DFT results

FrInO2 (I-42d), -1% uniaxial strain along [100] by PET-MAD-S 1.6 (machine-learned potential) → volume 21.9 Å³ per atom
FeRuSi8 (Cmmm) by BEEF-vdW → volume 15.0 Å³ per atom
tetragonal Ag4 Co1 (I4/m) by r²SCAN → volume 16.3 Å³ per atom
orthorhombic K2 Li1 Na1 S1 Se1 (Pmm2) by r²SCAN+D3(BJ) → volume 24.6 Å³ per atom
trigonal S5 Se1 Sn2 Zr1 (P3m1) by BEEF-vdW (remark: doubtful: it relaxed to a cell whose proportions differ from the given one's by over 8%) → volume 25.8 Å³ per atom
tetragonal Cu4 Pd1 (I4/m) by PET-OMat-S (machine-learned potential) → volume 12.6 Å³ per atom; vs measured: Cu4 Pd1 (P42/m): volume 12.44 Å³/atom (diffraction)
rhombohedral ordered Ge0.25Si0.75 (R3m) by GFN1-xTB (tight binding) → volume 22.5 Å³ per atom
orthorhombic FeN2 (iron pernitride) (Pnnm) by LDA → volume 7.2 Å³ per atom
tetragonal Ag1 Au5 Pt2 (I4/mmm) by TM → volume 16.5 Å³ per atom
BaSrGa (F-43m) by AM05 → volume 40.8 Å³ per atom
cubic ordered Hf0.5Ti0.5Ni2 (F-43m) by GGA-PBEsol → volume 12.7 Å³ per atom
monoclinic Co3 Ni1 Rh2 (C2/m), -1% uniaxial strain parallel to [001] by HSE12s → volume 13.5 Å³ per atom
matlockite-type PbFBr by PET-MAD-S 1.6 (machine-learned potential) → volume 22.5 Å³ per atom; vs measured: volume 22.10 Å³/atom (diffraction)
orthorhombic K1 Li1 Se4 Ta1 Tl1 (I222) by r²SCAN → volume 28.2 Å³ per atom
tetragonal In1 N4 Sc2 Y1 (I4/mmm), +2% uniaxial strain parallel to [110] by GGA-PBEsol → volume 12.5 Å³ per atom
tetragonal In2 Ta1 Ti3 (P4/mmm), at a pressure of 5 GPa by SCAN+rVV10 → volume 17.5 Å³ per atom
hexagonal Cd1 Cu1 (P-6m2) by LDA → volume 15.0 Å³ per atom
orthorhombic Hg3 Se1 Te3 Zn1 (Pmm2), +1.6% equibiaxial strain in (001) by r²SCAN+D4 → volume 32.0 Å³ per atom
tetragonal Ca1 Ge1 Rh1 Si2 (I4mm) by r²SCAN → volume 17.8 Å³ per atom
orthorhombic Al1 As2 B3 P2 (Cmm2) by r²SCAN+SOC → volume 14.9 Å³ per atom
triclinic Hf1 Mo1 Ta4 (P-1) by PET-MAD-S 1.6 (machine-learned potential) → volume 18.3 Å³ per atom
tetragonal In2 Pb1 Sn1 (I-4m2), +2% uniaxial strain parallel to [010] by r²SCAN → volume 28.1 Å³ per atom
InB2P2Sb (P3m1) by vdW-DF3-opt2 → volume 18.3 Å³ per atom
tetragonal Pt3 Zn1 (I4/mmm) by HSE06 → volume 14.9 Å³ per atom; vs measured: Pt3 Zn1 (Pm-3m): volume 14.75 Å³/atom (diffraction)